HSE06+D3 predicts that H4 Si1 (C2/c) has a strong-absorption onset (α = 10 μm⁻¹) of 8.209 eV, a spectral reflectance at 589 nm of 4.229 %, a n at 589 nm of 1.518, an absorption index k at 589 nm of 0.000, a n at 193 nm of 1.764 and an absorption index k at 193 nm of 0.000.
PET-OMat-S (machine-learned potential) predicts that In2 Pb1 Zr5 (I4/mmm) has an E$_{f}$ of -0.25 eV per atom.
DFT-PBEsol gives Ba1 Cu2 O3 (Cmmm) an E$_{f}$ of -1.37 eV per atom.
BEEF-vdW predicts that Hf3 Ni1 O1 (Cmcm) has an electronic DOS in a window of about ±0.2 eV centered on the Fermi energy of 0.681 states/eV per atom.
GW (G₀W₀@LDA) gives half-Heusler ZrPdPb (F$\bar{4}$3m) a theoretical energy band gap of 0.55 eV.
DFT-r2SCAN gives BaAg2SiO3Se (Cmm2) (-1% biaxial strain in the (100) plane) a conduction-band effective mass of 0.34 mₑ.
DFT-PBEsol gives cubic SnTe (-0.8% uniaxial deformation along [001]) a theoretical energy band gap of 0.00 eV. Experimentally, unstrained SnTe (Fm-3m) has a band gap of 0.18 eV.
DD-r2SCANH predicts that C2H6Cl2SO (P21) (at 6 GPa) has a theoretical minimum direct band gap of 4.657 eV.
DFT-r2SCAN predicts that Bi6 Ca1 Sr1 (Cmmm) (Cmmm-ordered) has an electronic DOS in a window of about ±0.4 eV centered on the Fermi energy of 0.477 states/eV per atom.
SevenNet-0 (machine-learned potential) predicts that Ba1 Cu2 Mg1 P2 (P$\bar{3}$m1) has an E$_{f}$ of -0.62 eV per atom.
DFT-PBEsol predicts that Al3 B1 N5 Sc1 (Cm) has a V/N of 10.1 Å^3/atom.
DFT (LDA) gives L12-ordered Fe$_{3}$Pt a net spin moment of 1.96 μ_B/atom. Measurements on it find a saturation moment per atom of 2.15 μB.
PET-OMat-S (machine-learned potential) gives Al1 B3 P4 (R3m) an E$_{f}$ of -0.28 eV per atom.
DFT-r2SCAN predicts that ZrTiSi (P4/nmm) has a V/N of 17.9 Å^3/atom.
DFT-PBEsol predicts that Ag2 Au6 Mn1 (C2/m) (+1.2% isotropic strain within the (100) plane) has an electronic DOS in a window of about ±0.2 eV centered on the Fermi energy of 0.309 states/eV per atom, a DOS spin polarization near E$_{F}$ of -6.35 %, a largest local magnetic moment (spin contribution) of 4.082 Bohr magnetons, a strain-induced change in total energy of 2.818 meV per atom and a mean in-plane stress σ$_{∥}$ (positive = tensile) of 2.194 GPa.
rVV10 gives SnHBr3 (P63) a m$_{h}$* (harmonic average over directions) of 2.068 mₑ.
vdW-DF-cx gives As1 Ge1 H1 K2 (P2$_{1}$/m) (remark: doubtful: it includes the strain energy of another functional's geometry) an E$_{f}$ of -0.40 eV per atom.
DFT-HSE06 predicts that Ca1 Ga2 Se2 Te2 (Cccm) has a conduction-band effective mass of 0.33 mₑ.
BEEF-vdW gives Co1 Fe4 Ge2 (R$\bar{3}$m) an electronic DOS in a window of about ±0.2 eV centered on the Fermi energy of 0.513 states/eV per atom, a DOS spin polarization near E$_{F}$ of 16.40 % and a largest local magnetic moment (spin contribution) of 2.333 Bohr magnetons.
DFT-PBEsol predicts that B1 SrS has a conduction-band effective mass of 0.40 mₑ.
DFT-PBEsol predicts that Br1 Cl1 Cu1 O2 Sr2 (I4mm) has an electronic DOS in a window of about ±0.2 eV centered on the Fermi energy of 0.125 states/eV per atom.
WC predicts that In1 Ni5 (Cmmm) (ferromagnetic configuration) has a net spin moment of 0.21 μ_B/atom.
DFT-r2SCAN predicts that Al1 Ir1 O4 (I4$_{1}$md) has an electronic DOS in a window of about ±0.4 eV centered on the Fermi energy of 0.306 states/eV per atom.
DFT-PBEsol predicts that Ag1 Al1 Cu2 (Pm) (-1.2% uniaxial deformation along [010]) has a V/N of 13.6 Å^3/atom.
rVV10 gives C$_{46}$H$_{26}$Br$_{6}$N$_{8}$O$_{12}$ (P$\bar{1}$) (at 1 GPa) a V/N of 10.7 Å^3/atom.
DFT-PBEsol gives Mg2 Pb3 Se5 (R$\bar{3}$m) a theoretical energy band gap of 0.22 eV.
DFT (LDA) predicts that a 2D form of Hg6 S3 Se2 Te1 (in-plane ε$_{xx}$ = ε$_{yy}$ = +2.4%) has a m$_{h}$* (harmonic average over directions) of 0.258 mₑ.
DFT-r2SCAN gives Fe5Co6In (Immm) (-1.6% biaxial strain in the (001) plane) a V/N of 11.8 Å^3/atom.
HISS gives Fe5CoRh2 (I4/mmm) (-1.5% biaxial strain in the (001) plane) a theoretical energy band gap of 0.00 eV.
DFT-r2SCAN gives WIr2Co (P4/mmm) a calculated density of 19.11 g/cm³, a mean NN distance of 2.672 Å, a cell parameter a of 3.818 Å, a c of 3.738 Å and a minimum nearest-neighbour distance for W of 2.672 Å.
SevenNet-0 (machine-learned potential) gives Cd1 Ga4 P4 Se1 (Cm) an E$_{f}$ of -0.43 eV per atom.
HSE12s predicts that monoclinic CaC$_{2}$-II has a theoretical energy band gap of 3.37 eV.